Computed values

B2 calcium telluride | r2SCAN+rVV10 | cell volume per atom 30 Å3/atom; vs experiment: CaTe (Fm-3m): volume = 31.93 Å³/atom (diffraction)
K<sub>2</sub>YHf<sub>2</sub>O<sub>2</sub>N<sub>3</sub> (R-3m, #166) | r2SCAN meta-GGA | cell volume per atom 15 Å3/atom
Sc<sub>4</sub>O<sub>3</sub> (Cmmm, #65) | DFT (PBEsol) | cell volume per atom 12 Å3/atom
Hf<sub>7</sub>Zr<sub>8</sub>GeO<sub>32</sub> (I-42m, #121) | HSE06 hybrid DFT | cell volume per atom 11 Å3/atom
TiMoC2 (P63/mmc) | r2SCAN meta-GGA | cell volume per atom 10 Å3/atom
Bi<sub>17</sub>W<sub>3</sub>O<sub>33</sub> (P1, #1) | r2SCAN+U | cell volume per atom 16 Å3/atom
RbZn2Sb2 (I4/mmm) | r2SCAN meta-GGA | cell volume per atom 29 Å3/atom
RbTlEr4Ta2W4O24 (P-1) | PBE0 | cell volume per atom 20 Å3/atom
YSc6Se8 (P63mc) | r2SCAN meta-GGA | cell volume per atom 22 Å3/atom
RaBaSrPbTe<sub>4</sub> (Pmma, #51) | r2SCAN+rVV10 | cell volume per atom 40 Å3/atom
Cs<sub>2</sub>TiMo<sub>3</sub>O<sub>12</sub> (P1, #1) | r2SCAN meta-GGA | cell volume per atom 21 Å3/atom
SiPO<sub>3</sub>N (P1, #1) | r2SCAN meta-GGA | cell volume per atom 14 Å3/atom
Cs<sub>4</sub>Al<sub>2</sub>O<sub>4</sub>(O<sub>2</sub>) (P-1, #2) | r2SCAN meta-GGA | cell volume per atom 22 Å3/atom
lithium gallium oxide (I-42d, #122) | HSE06 hybrid DFT | cell volume per atom 11 Å3/atom; vs experiment: LiGaO2 (Pna21): volume = 10.75 Å³/atom (diffraction)
tetragonal PrReOsSi₂ (No. 119) | r2SCAN meta-GGA | cell volume per atom 18 Å3/atom
Al<sub>5</sub>Ge<sub>3</sub> (Pmma, #51) | r2SCAN meta-GGA | cell volume per atom 19 Å3/atom
ordered In<sub>0.875</sub>Ga<sub>0.125</sub>Se (R3m, #160) | r2SCAN meta-GGA | cell volume per atom 30 Å3/atom
AlGe8Sb (Pmn21) | r2SCAN+rVV10 | cell volume per atom 24 Å3/atom
Li2Ti3Pd2AuInAl2 (P3m1) | B3LYP | cell volume per atom 18 Å3/atom
Mg<sub>3</sub>BiSb (R3m, #160) | HSE06+D3 | cell volume per atom 27 Å3/atom
Pt2TiO6 (Pbcn) | r2SCAN+U | cell volume per atom 11 Å3/atom
YSiBr5 (P21/m) | r2SCAN meta-GGA | cell volume per atom 37 Å3/atom
Li<sub>2</sub>AuTaTe<sub>4</sub> (C2/m, #12) | r2SCAN meta-GGA | cell volume per atom 25 Å3/atom
C14 Laves phase KAu2 (P63/mmc) | r2SCAN meta-GGA | cell volume per atom 23 Å3/atom; vs experiment: volume = 22.34 Å³/atom (diffraction)
NiTaVO6 (C2/m) | r2SCAN meta-GGA | cell volume per atom 11 Å3/atom
AlBAs<sub>2</sub> (I-42d, #122) | r2SCAN meta-GGA | cell volume per atom 18 Å3/atom
V3Mo2Ge3 (P63/mcm) | DFT (PBEsol) | cell volume per atom 15 Å3/atom
BeCoAlO<sub>4</sub> (P4<sub>1</sub>22, #91) | r2SCAN+U | cell volume per atom 8 Å3/atom
InAl<sub>4</sub>Bi<sub>2</sub>Sb<sub>3</sub> (R3m, #160) | HSE06+D3 | cell volume per atom 30 Å3/atom
BaSrAu3 (Cmcm) | r2SCAN meta-GGA | cell volume per atom 29 Å3/atom
β-WB (Cmcm) | r2SCAN meta-GGA | cell volume per atom 10 Å3/atom; vs experiment: WB (I41/amd): volume = 10.27 Å³/atom (diffraction)
aluminium arsenate (Cmmm, #65) | HSEsol | cell volume per atom 9 Å3/atom; vs experiment: AlAsO4 (P3121): volume = 13.66 Å³/atom (diffraction)